DFT results

HSE06 predicts that Zn4CdMgTe6 [P3m1, trigonal] has a formation energy from the elements of -0.66 eV atom⁻¹.
r2SCAN gives Pd3TeSSe4 [P3m1, trigonal] (remark: doubtful: it includes the strain energy of another functional's geometry) a formation energy from the elements of -0.29 eV atom⁻¹.
HSE06 gives BaIrBi2 [Cmcm] a near-Fermi-level density of states (DOS, window half-width ≈ 0.2 eV) of 0.355 states/eV per atom.
PBEsol predicts that AlNaTe2 [I-42d, tetragonal] has a hole conductivity effective mass (directional harmonic mean) of 0.441 mₑ, an elastic stiffness c11 of 48.13 GPa, an elastic stiffness c12 of 20.99 GPa, an elastic stiffness c13 of 20.17 GPa and an elastic stiffness c33 of 17.30 GPa.
PBEsol+SOC gives NiPt [Pmmn, orthorhombic] (+2% uniaxial strain along [001]) a near-Fermi-level density of states (DOS, window half-width ≈ 0.2 eV) of 1.616 states/eV per atom, a maximum spin magnetic moment on a single atom of 0.668 μ_B and a largest orbital moment magnitude on any atom of 0.064 μ_B. In the lab, unstrained Ni0.5Pt0.5 (alloy, Fm-3m) shows an ordered moment of 0.28 μB (for Ni, magnetic diffuse neutron scattering).
vdW-DF2 gives h-Al2Ti an average volume per atom of 16.7 Å3/atom. Measurements on it find a volume of 16.09 Å³/atom (diffraction).
MACE-MPA-0 (machine-learned potential) predicts that Cr3C2 [Cmcm, orthorhombic] (+2.4% uniaxial strain along [010], other dimensions held) has an energy relative to the unstrained structure of 6.162 meV atom⁻¹ and a uniaxial stress (tension positive) of 9.268 GPa.
HSE06 gives Sc2BiLaO6 [Pmn21, orthorhombic] a calculated VBM–CBM gap of 4.34 eV.